## BaCaYTaO6 in F-43m
PBE0@PBE results
theoretical band gap: 5.90 eV

## ZrIn in Pm-3m
r2SCAN meta-GGA results
theoretical band gap: 0.00 eV

## CsLuTi<sub>2</sub>O<sub>6</sub> in Amm2, no. 38
AM05 results
theoretical band gap: 2.42 eV

## wurtzite GaP in P6<sub>3</sub>mc, no. 186, +4.5% biaxial strain in the (11-20) plane, other dimensions held
GW (G0W0 from PBE) results
theoretical band gap: 1.62 eV
measured: GaP (P63mc): band gap = 2.19 eV (nanostructure, film, 10 K, photoluminescence excitation)

## HfSnO<sub>4</sub> in Cmmm, no. 65, +3% biaxial strain in the (001) plane, other dimensions held
DFT (PBEsol) results
theoretical band gap: 1.88 eV

## CdTe, -3% biaxial strain in the (001) plane
PBE0 results
theoretical band gap: 2.03 eV
measured: unstrained CdTe (F-43m): band gap = 1.45 eV (bulk)

## TaSe2, sheet, -1.5% uniaxial strain along a shortest lattice vector
r2SCAN meta-GGA results
theoretical band gap: 0.00 eV

## MoSSe in P-6m2, no. 187, +1.6% biaxial strain in the (0001) plane, other dimensions held
GW (G0W0 from LDA) results
remark: doubtful
theoretical band gap: 0.82 eV
measured: MoSSe (Janus 1H monolayer, P3m1): optical gap = 1.75 eV (monolayer, 77 K, photoluminescence)

## GaYN<sub>2</sub> in P3m1, no. 156
HSE06@PBE results
theoretical band gap: 1.84 eV

## AlB<sub>7</sub>P<sub>8</sub> in Imm2, no. 44, at 0.5 GPa
GFN1-xTB (tight binding) results
theoretical band gap: 0.00 eV

## alpha-GaPO<sub>4</sub> in P3<sub>1</sub>21, no. 152
PBE+D3(BJ) results
theoretical band gap: 4.45 eV
measured: band gap = 7.1 eV

## WZ InAs
PBE0 results
theoretical band gap: 0.77 eV
measured: InAs (wurtzite, P63mc): band gap = 0.48 eV (nanostructure, 10 K, polarized photocurrent spectroscopy)

## In4AlN5 in C2/m, -1% biaxial strain in the (001) plane
PBE+D3 results
theoretical band gap: 0.54 eV

## InOF in Fddd, no. 70, -0.75% biaxial strain in the (010) plane
HSE06@PBE results
theoretical band gap: 2.94 eV

## Cr<sub>2</sub>Te<sub>3</sub> in R-3, no. 148, +1.2% uniaxial strain along [0001]
HSE06 hybrid DFT results
theoretical band gap: 0.00 eV

## WMoS2Se2 in P-6m2, at 2 GPa
GFN1-xTB (tight binding) results
theoretical band gap: 0.67 eV
measured: WMoS2Se2 (alloy, P63/mmc): optical gap = 1.74 eV (nanostructure, UV-Vis absorbance)